## alpha-NaVO3(001), d_slab = 11.2 Å
PBE results
calculated bandgap: 2.92 eV
experimental value: bulk NaVO3 (C2/c): band gap = 3.1 eV (powder, 295 K, diffuse reflectance)

## ScAlO3(11-20) in R3c, d_slab = 5.1 Å
LDA results
calculated bandgap: 3.61 eV

## BaSrBi(100) in Imm2, d_slab = 10.3 Å
PBE+D3 results
calculated bandgap: 0.00 eV

## Ge2Sb2Se5 in P-3m1
LDA results
remark: doubtful: the gap is so narrow that the bands may be crossed or inverted
calculated bandgap: 0.12 eV